Computed values

| crystal | space group | system | method | remark | result | experimental value |
|---|---|---|---|---|---|---|
| Mg3CdZn3O7 | Cm | neutral Cd-on-Mg antisite (site 1 of 3), 28-atom cell | LDA | - | calculated width of the largest electronic gap close to E_F 1.105 eV; calculated electronic gap between occupied and empty levels 1.105 eV | - |
| ordered Rb₀.₅Li₀.₅Cl | Cmcm | - | PBEsol | - | calculated width of the largest electronic gap close to E_F 5.143 eV; calculated electronic gap between occupied and empty levels 5.143 eV | - |
| Cd2Zn4S3Te3 | P3m1 | Sb substituting for Cd (next to 3 S and 1 Te), 1 in 8 | HSE06 | - | calculated width of the largest electronic gap close to E_F 0.819 eV; calculated electronic gap between occupied and empty levels 0.819 eV; total magnetization of the cell 1 μ_B; maximum atom-resolved spin moment 0.350 μ_B | - |
| HgCd₂MgS₄ | P3m1 | neutral V_Mg, 32 atoms/cell | HSE06 | - | calculated width of the largest electronic gap close to E_F 1.423 eV; calculated electronic gap between occupied and empty levels 0.078 eV; maximum atom-resolved spin moment 0.359 μ_B | - |
| ZnGeO₃ | Pnma | Co_Ge, 1 of 8 replaced | HSE06 | doubtful: the run may have ended in a false, metastable or unconverged electronic or spin state | calculated width of the largest electronic gap close to E_F 2.641 eV; calculated electronic gap between occupied and empty levels 2.641 eV; total magnetization of the cell 1 μ_B; maximum atom-resolved spin moment 1.018 μ_B | - |
| ZrV₂MgO₆ | R3 | neutral v_O (site 2 of 2), 40 atoms/cell | HSE06 | doubtful | calculated width of the largest electronic gap close to E_F 1.029 eV | - |
| Y₂H₂ClI₃ | P3m1 | neutral I_Cl, 32 atoms/cell | HSE06+D3(BJ) | - | calculated width of the largest electronic gap close to E_F 3.817 eV; calculated electronic gap between occupied and empty levels 3.817 eV | - |
| Al₂In₆P₅As₃ | P1 | N_P (site 3 of 5), 1 of 10 replaced | BEEF-vdW | - | calculated width of the largest electronic gap close to E_F 0.295 eV; calculated electronic gap between occupied and empty levels 0.295 eV | - |
| Sc4C3 | I-43d | Sr substituting for Sc, 1 in 16 | HSE06 | - | calculated width of the largest electronic gap close to E_F 1.084 eV; calculated electronic gap between occupied and empty levels 0.000 eV | - |
| CrPS3Te | - | Zn substituting for Cr in a sheet, 1 in 6 | HISS | - | calculated width of the largest electronic gap close to E_F 1.861 eV; calculated electronic gap between occupied and empty levels 0.505 eV; total magnetization of the cell 14 μ_B; maximum atom-resolved spin moment 3.095 μ_B | - |
| TlSe-type In₀.₅Ga₀.₅Te | - | Rh_In, 1 of 8 replaced | LC-ωPBE | doubtful: the cell isn't fully relaxed | calculated width of the largest electronic gap close to E_F 4.234 eV; calculated electronic gap between occupied and empty levels 4.234 eV; total magnetization of the cell 2 μ_B; maximum atom-resolved spin moment 1.877 μ_B | - |
| AgCNS | Pnnm | Se substituting for S, 1 in 16 | HSE06 | - | calculated width of the largest electronic gap close to E_F 3.381 eV; calculated electronic gap between occupied and empty levels 3.381 eV | AgCNS (C2/c): band gap = 3.4 eV (powder, nanostructure, diffuse reflectance) |
| Al₄In₃P₆As | Cm | neutral V_In (site 3 of 3), 42 atoms/cell | DD-r²SCANH | - | calculated width of the largest electronic gap close to E_F 1.128 eV; maximum atom-resolved spin moment 0.338 μ_B | - |
| wurtzite InAs | P63mc | Hg substituting for In, 1 in 18 | HSE06 | - | calculated width of the largest electronic gap close to E_F 0.280 eV; calculated electronic gap between occupied and empty levels 0.000 eV | InAs (wurtzite, P63mc): band gap = 0.48 eV (nanostructure, 10 K, polarized photocurrent spectroscopy) |
| Cd3ZnS4 | Amm2 | neutral Zn-on-Cd antisite (site 1 of 2), 32-atom cell | PBEsol | - | calculated width of the largest electronic gap close to E_F 1.129 eV; calculated electronic gap between occupied and empty levels 1.129 eV | - |
| PdK₂CsF₅ | P4/mbm | neutral K_Cs, 36 atoms/cell | HSE06 | - | calculated width of the largest electronic gap close to E_F 4.734 eV; calculated electronic gap between occupied and empty levels 4.734 eV | - |
| monoclinic Ga₂Se₃ | - | - | B1WC | - | calculated width of the largest electronic gap close to E_F 2.072 eV; calculated electronic gap between occupied and empty levels 2.072 eV | band gap = 2.04 eV (β, 77 K, indirect, electroabsorption) |
| VHfF₆ | Fm3̄m | Ti_V, 1 of 4 replaced | SOGGA | - | calculated width of the largest electronic gap close to E_F 0.854 eV; calculated electronic gap between occupied and empty levels 0.000 eV | - |
| monoclinic Gd₂O₃ | - | Ca_Gd (site 2 of 3), 1 of 12 replaced | HSE06 | - | calculated width of the largest electronic gap close to E_F 4.723 eV; calculated electronic gap between occupied and empty levels 0.162 eV; total magnetization of the cell 76 μ_B; maximum atom-resolved spin moment 6.862 μ_B | Gd2O3 (C2/m): optical gap = 5.1 eV (roughly, at an unstated temperature, by electron energy-loss spectroscopy, on a thinned polycrystal) |
| ordered SiS₁.₅Se₀.₅ | Cm | - | GW (G₀W₀@r²SCAN) | - | calculated width of the largest electronic gap close to E_F 4.700 eV; calculated electronic gap between occupied and empty levels 4.700 eV | - |
| 2H delafossite AlCuO₂ | - | Rh_Cu, 5.56% Rh substitution | HSE06 | - | calculated width of the largest electronic gap close to E_F 1.531 eV; calculated electronic gap between occupied and empty levels 1.202 eV | - |
| stannite Cu2CdGeSe4 | I-42m | Zn substituting for Cu, 1 in 8 | HSE06 | doubtful | calculated width of the largest electronic gap close to E_F 0.677 eV | undoped Cu2CdGeSe4 (tetragonal stannite, I-42m): band gap = 1.2 eV (single crystal, 300 K, optical absorption) |
| Al₃In₃PAs₅ | Pm | Si_Al (next to 3 As and 1 P), 1 of 6 replaced | r2SCAN | doubtful | calculated width of the largest electronic gap close to E_F 0.281 eV | - |
| Al₄PAsSb₂ | Pmm2 | - | vdW-DF3-opt1 | - | calculated width of the largest electronic gap close to E_F 0.655 eV; calculated electronic gap between occupied and empty levels 0.655 eV | - |